When PtAu2AgIn2 (space group R3m) is calculated with DFT-HSE06 (remark: doubtful: it includes the strain energy of another functional's geometry), the formation energy is -0.11 eV atom⁻¹. When ZrPtSb (space group Pnma) is calculated with DFT-HSE06, the cell volume per atom is 19.6 Å³/atom. We ran DFT-PBEsol on FeCu7 (space group I4/mmm) and found that its density of states N(E) averaged over approximately E_F ± 0.2 eV is 0.595 states/eV per atom, its spin polarisation in the vicinity of the Fermi level is -55.44 %, its G_H is 60.44 GPa, its Young's modulus (Voigt–Reuss–Hill average) is 161.8 GPa, its C11 is 211.2 GPa and its C12 is 144.9 GPa. We ran mTASK on InSnO3 (space group P-31m) (-0.8% biaxial strain in the (0001) plane) and found that its 50th-percentile optical transition energy is 8.321 eV. We ran DFT-PBEsol on AgCuIn2 (space group P-6m2) (on the lattice of PdCuIn2) and found that its density of states N(E) averaged over approximately E_F ± 0.2 eV is 0.298 states/eV per atom and its Fermi-surface average of v_F is 10.05 10⁵ m/s. We ran DFT-r2SCAN on Sr3Ag2Zn2Sb4 (space group P-3m1) and found that its a-axis lattice constant is 4.689 Å, its lattice constant c is 16.32 Å, its density ρ is 5.860 g/cm^3, its average nearest-neighbor distance ⟨d_NN⟩ is 2.921 Å, its minimum first-shell coordination distance d_min of Sr is 3.383 Å and its longest Sr–neighbour distance in the first coordination sphere is 3.820 Å. When Pt5Pd7 (space group Cm) is calculated with SevenNet-0 (machine-learned potential) (remark: without LO-TO splitting), the highest phonon wavenumber at q = 0 (without LO–TO splitting) is 163 cm⁻¹. We ran r2SCAN+D3(BJ) on 1T-PtSe2 (space group P-3m1) and found that its cell volume per atom is 20.9 Å³/atom. Experimentally, it has a volume of 20.18 Å³/atom (diffraction).